{"formula": "Li2Si2O5", "sg": "Ccc2", "case": "+3% biaxial strain in the (001) plane, other dimensions held", "xc": "PBEsol", "mean in-plane stress, positive in tension [GPa]": 5.424}
{"formula": "C14 Laves phase TiFe2", "sg": "P63/mmc", "case": "-4.5% biaxial strain in the (0001) plane", "xc": "PBEsol", "magnetic moment [μB per atom]": 0.29}
{"formula": "rhombohedral InGaO3", "sg": "R3c, No. 161", "case": "+4.5% strain applied along the [0001] axis", "xc": "PBE+D3(BJ)", "remark": "doubtful", "hole mass (harmonic mean over directions) [m_e]": 1.435}
{"formula": "orthorhombic W8SiCN6", "sg": "Fmm2, No. 42", "case": "-3% strain applied along the [100] axis", "xc": "PET-MAD-S 1.6 (machine-learned potential)", "volume [Å³ per atom]": 10.8}
{"formula": "rhombohedral ordered NdAl0.5Ga0.5O3", "sg": "R-3, No. 148", "case": "+1.5% (0001) biaxial strain", "xc": "PBEsol", "density of states within about 0.2 eV of the Fermi level [states/eV per atom]": 1.484, "spin polarisation near the Fermi level [%]": 100, "largest spin moment on one atom [μB]": 2.842, "energy relative to the unstrained cell [meV/atom]": 26.58, "mean in-plane stress, positive in tension [GPa]": 6.276}
{"formula": "trigonal ordered Cd0.5Zn0.5S", "sg": "P3m1, No. 156", "case": "+2% (10-10) biaxial strain", "xc": "PBEsol", "calculated smallest direct gap [eV]": 1.047}
{"formula": "orthorhombic LiCuS2", "sg": "Pnnm, No. 58", "case": "-4.5% (010) biaxial strain", "xc": "HSE06", "calculated smallest direct gap [eV]": 1.749}
{"formula": "monoclinic WS2", "sg": "P21/c, No. 14", "case": "under uniaxial strain of -3% in the [001] direction, other dimensions fixed", "xc": "PBEsol", "density of states within about 0.4 eV of the Fermi level [states/eV per atom]": 0.232, "energy relative to the unstrained cell [meV/atom]": 10.04, "uniaxial stress, positive in tension [GPa]": -6.641}
{"formula": "tetragonal In2GaPSb2", "sg": "I-4m2, No. 119", "case": "+2% strain applied along the [001] axis", "xc": "optB86b-vdW", "lowest optical phonon at the zone centre (negative if imaginary) [cm⁻¹]": 39.48}
{"formula": "ScAlN2", "sg": "P3m1", "xc": "GW (G0W0 from PBE)", "calculated band gap [eV]": 4.43}
{"formula": "monoclinic Al2B4N5P", "sg": "Cm, No. 8", "xc": "r²SCAN+rVV10", "lattice constant a [Å]": 12.49, "lattice constant b [Å]": 2.723, "lattice constant c [Å]": 8.985, "density [g/cm³]": 2.687, "mean distance to the nearest neighbour [Å]": 1.560, "β of the conventional cell [°]": 126.7}
{"formula": "orthorhombic ordered CdSe0.5S0.5", "sg": "Pmn21, No. 31", "case": "+1% (001) biaxial strain", "xc": "PBE", "longest distance from Se to its first shell of neighbours [Å]": 2.688, "strain normal to the (001) plane [%]": -1.414}
{"formula": "monoclinic Pb2HfGeN4", "sg": "Cm, No. 8", "case": "+1% strain applied along the [100] axis", "xc": "PBE", "volume [Å³ per atom]": 16.9}
{"formula": "orthorhombic PdSn4", "sg": "Ccce, No. 68", "case": "-2.25% (100) biaxial strain", "xc": "PET-OMat-S (machine-learned potential)", "volume [Å³ per atom]": 24.3, "experiment": "unstrained PdSn4 (Ccce): volume 23.55 Å³/atom (diffraction)"}
{"formula": "monoclinic Nb2W2Mo", "sg": "Cm, No. 8", "case": "+1.5% (001) biaxial strain", "xc": "PET-OMat-S (machine-learned potential)", "volume [Å³ per atom]": 17.0}
{"formula": "orthorhombic Sc2In3AlN6", "sg": "Fmmm, No. 69", "case": "+2.25% shear deformation between [010] and [001]", "xc": "PBE", "electron effective mass [electron masses]": 0.12}
{"formula": "tetragonal MnFeNi4Pd2", "sg": "P-4m2, No. 115", "xc": "PET-OMat-S (machine-learned potential)", "remark": "without LO-TO splitting", "highest zone-center phonon [cm⁻¹]": 255}
{"formula": "cubic CaAsO3", "sg": "Fm-3m, No. 225", "xc": "PBEsol", "density [g/cm³]": 4.636, "mean distance to the nearest neighbour [Å]": 2.048, "lattice constant a [Å]": 7.759, "mean distance from the Ca site to its 12 nearest neighbours [Å]": 2.745}
{"formula": "monoclinic Mg2Cd2ZnHgTe6", "sg": "C2, No. 5", "case": "-1% (100) biaxial strain", "xc": "r2SCAN", "hole mass (harmonic mean over directions) [m_e]": 0.270, "energy relative to the unstrained cell [meV/atom]": 0.910, "mean in-plane stress, positive in tension [GPa]": -0.440}
{"formula": "monoclinic Ni7AuIn4", "sg": "P2/m, No. 10", "xc": "r2SCAN", "calculated band gap [eV]": 0.00}
{"formula": "tetragonal perovskite SrTaNO2", "case": "+1.2% (001) biaxial strain", "xc": "PBEsol", "volume [Å³ per atom]": 13.1}
{"formula": "hexagonal SnS", "sg": "P63mc, No. 186", "xc": "rev-vdW-DF2", "density of states within about 0.2 eV of the Fermi level [states/eV per atom]": 0.077}
{"formula": "rock salt ZrN", "sg": "Fm-3m, No. 225", "case": "+1.5% (001) biaxial strain", "xc": "r2SCAN", "remark": "without LO-TO splitting", "highest zone-center phonon [cm⁻¹]": 499}
{"formula": "RbLaTiO4", "sg": "I4mm", "case": "-0.8% biaxial strain in the (100) plane", "xc": "PBEsol", "lattice constant c [Å]": 16.62, "density [g/cm³]": 4.980, "mean distance to the nearest neighbour [Å]": 2.171, "shortest distance from Ti to its first shell of neighbours [Å]": 1.732, "longest distance from Ti to its first shell of neighbours [Å]": 1.935, "strain normal to the (100) plane [%]": 0.398}
{"formula": "dhcp Al", "xc": "PBEsol", "remark": "doubtful", "mean Fermi velocity [10⁵ m/s]": 13.01}
{"formula": "ordered GaSe0.5S0.5", "case": "isolated sheet, biaxially strained in plane by +2%", "xc": "PBEsol", "energy relative to the unstrained cell [meV/atom]": 6.427, "mean in-plane stress, positive in tension [N/m]": 1.842}
{"formula": "Zr4Cr2C3N3", "sg": "P4mm", "case": "spins alternating (100) planes", "xc": "LDA", "remark": "doubtful: it includes the strain energy of another functional's geometry", "energy relative to the ferromagnetic start [meV per Cr atom]": 10.50}
{"formula": "rutile GeO2", "sg": "P42/mnm, No. 136", "case": "biaxially strained by +1% in the (001) plane, cell otherwise fixed", "xc": "PBEsol", "electron effective mass [electron masses]": 0.22}
{"formula": "orthorhombic InGaAlP3", "sg": "Imm2, No. 44", "xc": "PBE", "lowest optical phonon at the zone centre (negative if imaginary) [cm⁻¹]": 75.51, "mean electronic relative permittivity": 10.00, "long-wavelength refractive index (mean over directions)": 3.162}
{"formula": "monoclinic TaNbO5", "sg": "C2/m, No. 12", "case": "under 4 GPa", "xc": "PET-OMat-S (machine-learned potential)", "volume [Å³ per atom]": 14.0}
{"formula": "monoclinic ordered Mg0.75Zn0.25O", "sg": "P2/m, No. 10", "xc": "PBE", "formation energy [eV per atom]": -2.33}
{"formula": "WMo3S8", "sg": "Imm2", "xc": "PBE+D3(BJ)", "longest distance from Mo to its first shell of neighbours [Å]": 2.406}